Calculated properties

ZnNi₆Ti in P4/mmm, no. 123, compare: mixture by DFT (LDA) → volume in LDA 10.69 Å³ per atom, formation energy in LDA -0.348 eV per atom, largest moment on an atom in LDA 0.11 μB
GaGd₂SbO₇ in Imma, no. 74, compare: mixture by DFT (LDA) → volume in LDA 11.91 Å³ per atom, formation energy in LDA -2.865 eV per atom, largest moment on an atom in LDA 6.75 μB
CoSrGe₃ in I4mm, no. 107, compare: mixture by DFT (LDA) → volume in LDA 17.79 Å³ per atom, formation energy in LDA -0.514 eV per atom
Pd₄CaTe₂ in P4₂/mnm, no. 136, compare: mixture by DFT (LDA) → volume in LDA 18.65 Å³ per atom, formation energy in LDA -0.659 eV per atom
NiAs-type ScTe in P6₃/mmc, no. 194, compare: elements by DFT (LDA) → volume in LDA 23.82 Å³ per atom, formation energy in LDA -1.275 eV per atom
Cu₂SrO₂ in I4₁/amd, no. 141, compare: mixture by DFT (LDA) → volume in LDA 13.70 Å³ per atom, formation energy in LDA -1.579 eV per atom
HfScGe₄ in Amm2, no. 38, compare: mixture by DFT (LDA) → volume in LDA 17.04 Å³ per atom, formation energy in LDA -0.645 eV per atom
anti-post-perovskite V₃PN, compare: mixture by DFT (LDA) → volume in LDA 10.54 Å³ per atom, formation energy in LDA -1.182 eV per atom
Al₂Zn₂La in I4/mmm, no. 139, compare: elements by DFT (LDA) → volume in LDA 18.71 Å³ per atom, formation energy in LDA -0.469 eV per atom; vs experiment: volume = 20.29 Å³/atom (diffraction)
Co₃O₅B in Pbam, no. 55, compare: mixture by DFT (LDA) → volume in LDA 8.26 Å³ per atom, formation energy in LDA -1.488 eV per atom, largest moment on an atom in LDA 1.55 μB; vs experiment: volume = 9.47 Å³/atom (diffraction)
Hf4TiC5 in R-3m, compare: mixture by DFT (LDA) → volume in LDA 11.51 Å³ per atom, formation energy in LDA -0.973 eV per atom
La₂C in R3̄m, no. 166, compare: elements by DFT (LDA) → volume in LDA 25.70 Å³ per atom, formation energy in LDA -0.099 eV per atom